Crystal & Symmetry & Case & experimental value & Theory & Remark & Result \\
\hline
intermetallic LaAu₂ & #191 & - & - & DFT (r2SCAN) & - & atomic volume 24 Å3/atom \\
PbZrO3 & Amm2 & +1.6% biaxial strain in the (010) plane & PbZrO3 (Amm2): a = 4.134, b = 5.89, c = 5.897 Å (diffraction, on the paper's own axes); unstrained PbZrO3 (Pbam): density 8.3 g/cm³ & DFT (r2SCAN) & - & a-axis length 4.204 Å; b-axis lattice constant 5.825 Å; c lattice constant 6.119 Å; density ρ 7.679 g cm⁻³; average nearest-neighbor distance 2.107 Å; minimum first-shell coordination distance d_min of Zr 2.019 Å \\
CdNb₂Se₆ (cadmium niobium selenide) & #136 & - & - & SevenNet-0 (machine-learned potential) & - & ΔHf -0.5 eV per atom \\
Hf₃CN₂ & #11 & - & - & DFT (r2SCAN) & - & density of electronic states g(E) within roughly 0.4 eV on either side of the Fermi level 0.242 states/eV per atom \\
MgSnO₂ (magnesium tin oxide) & #99 & - & - & DFT-LDA & doubtful: it includes the strain energy of another functional's geometry & ΔHf -2.0 eV per atom \\
Cd₅PbTe₆ (cadmium lead telluride) & #12 & - & - & DFT (PBE) & - & atomic volume 30 Å3/atom \\
Al₆TeSe₃S₂ & - & nanosheet & - & BLYP+D3 & doubtful & EA 3.4 eV \\
MgCdZnSe3 & P3m1 & - & - & HSE06@PBE & - & theoretical VBM–CBM gap 2.0 eV \\
ordered Ge₀.₅Si₀.₅C & #187 & - & - & r2SCAN+rVV10 & - & a-axis length 3.150 Å; c lattice constant 6.987 Å; density ρ 3.449 g cm⁻³; average nearest-neighbor distance 1.819 Å \\
ordered Sc₀.₈In₀.₂N & #139 & - & - & DFT (PBE) & - & atomic volume 12 Å3/atom \\
ScInGaN₃ (scandium indium gallium nitride) & #44 & -2.4% biaxial strain in the (001) plane & - & B3LYP & - & theoretical Eg^dir 2.978 eV \\
Ba₂TiSnO₆ (barium titanium tin oxide) & #25 & +1.6% uniaxial strain along [001] & - & DFT (r2SCAN) & - & distance from Ti to its farthest first-shell neighbor 2.035 Å; average strain perpendicular to the loading direction -0.347 % \\
ordered Ge₁.₅Si₁.₅N₄ & #6 & -1% biaxial strain in the (001) plane & - & HSE06@PBE & - & theoretical Eg^dir 4.602 eV \\
TlAlH4 & P4/mmm & - & - & DFT (r2SCAN) & - & electron band mass 0.29 m0 \\
LuGa₂AlO₆ (lutetium gallium aluminum oxide) & #8 & - & - & DFT (PBEsol) & - & ΔHf -2.6 eV per atom \\
Cu₃Pd₃Sb₂ (copper palladium antimonide) & #119 & - & - & MACE-MPA-0 (machine-learned potential) & without LO-TO splitting & highest Γ-point phonon frequency 179 cm^-1 \\